| crystal | space group | system | theory | remark | volume [Å³ per atom] | experimental value |
|---|---|---|---|---|---|---|
| Co4 Ni1 Ti1 | F4̄3m, no. 216 | - | r2SCAN | doubtful | 11.8 | - |
| Ca4Ti3O10 | I4/mmm | at 20 GPa | PBEsol | - | 10.7 | - |
| TcF6 | R-3 | at 4 GPa | rVV10 | - | 11.8 | - |
| Al2 As1 P1 | R3m, no. 160 | (101̄0)-plane biaxial strain: -0.8% | HSE06 | - | 21.4 | - |
| Fe1 Ni3 | Pmmn, no. 59 | - | EAM (force field) | - | 11.2 | Fe1 Ni3 (Pm-3m): volume = 11.14 Å³/atom (diffraction) |
| Li2SiSeO6 | R3 | - | HSE06 | - | 9.0 | - |
| Ag2 Ca1 La1 Pb2 | P3̄m1, no. 164 | - | r2SCAN | - | 26.6 | - |
| Fe2Pt7 | Fmmm | - | HSE06 | - | 14.8 | - |
| Ga2 N7 Sc3 Y2 | R3m, no. 160 | - | PBEsol | - | 11.5 | - |
| Nb3S2 | I4/mmm | - | vdW-DF2 | - | 19.7 | - |
| RbCeTe2 | R-3m | - | r2SCAN | - | 40.3 | volume = 39.57 Å³/atom (diffraction) |
| As1 Au2 P1 Sr2 | P6̄m2, no. 187 | uniaxial strain ∥ [112̄0]: +2.4% | MACE-MPA-0 (machine-learned potential) | - | 24.6 | - |
| O8 Si1 Zr3 | I4̄2m, no. 121 | - | PBEsol | - | 10.6 | - |
| Cd3Zn2Te5 | Cm | - | PBEsol | - | 31.5 | - |
| As4 Ca3 Hg2 | C2/m, no. 12 | - | PBEsol | - | 23.1 | - |
| Cl4 Si1 | I4̄3m, no. 217 | - | LDA | - | 28.9 | - |
| Ag3 Mn3 Se8 V1 | R3̄m, no. 166 | - | r2SCAN | - | 20.9 | - |
| Bi1 Na3 Sb2 Sr3 | P6̄2m, no. 189 | - | SCAN+rVV10 | - | 31.9 | - |
| Bi2 Cd1 S4 | C2/m, no. 12 | - | PBEsol | - | 23.9 | - |
| Mo3 Si2 W3 | R32, no. 155 | (0001)-plane biaxial strain: -1% | HSE06 | - | 14.4 | - |
| Au2 Nb3 V1 | C2/m, no. 12 | - | PET-OMAD-S (machine-learned potential) | - | 16.5 | - |
| Fe2 In1 Ti1 | P4/mmm, no. 123 | - | r2SCAN | doubtful | 15.4 | - |
| Al1 Au5 | Pmmn, no. 59 | - | HSE06 | - | 17.1 | - |
| In1 N3 Sc1 Y1 | Imm2, no. 44 | uniaxial strain ∥ [001]: -0.75% | PBEsol | - | 12.7 | - |
| LaBi | Pm-3m | - | MS0 | - | 32.3 | - |
| Al3 Ni2 | I4/mmm, no. 139 | uniaxial strain ∥ [100]: +1.2% | MEAM (force field) | - | 12.8 | - |
| Hf2 Ni2 Pd2 Sb4 Ti1 | Pm, no. 6 | at p = 16 GPa | PET-OMat-S (machine-learned potential) | - | 17.3 | - |
| Mg1 Te2 Zr1 | P6₃/mmc, no. 194 | at p = 1 GPa | MS2 | - | 24.4 | - |
| Mo4 Pd4 Ti3 V1 | Pmm2, no. 25 | - | r2SCAN | - | 15.2 | - |
| CO2 | Fm-3m | - | LDA | - | 7.0 | CO2 (Pa-3): volume = 14.82 Å³/atom (150 K, diffraction) |
| Ba2 O6 Ta1 Ti1 | Fm3̄m, no. 225 | - | r2SCAN-L | - | 13.3 | - |
| KRbLiHgF6 | I-4m2 | - | PBEsol | - | 14.8 | - |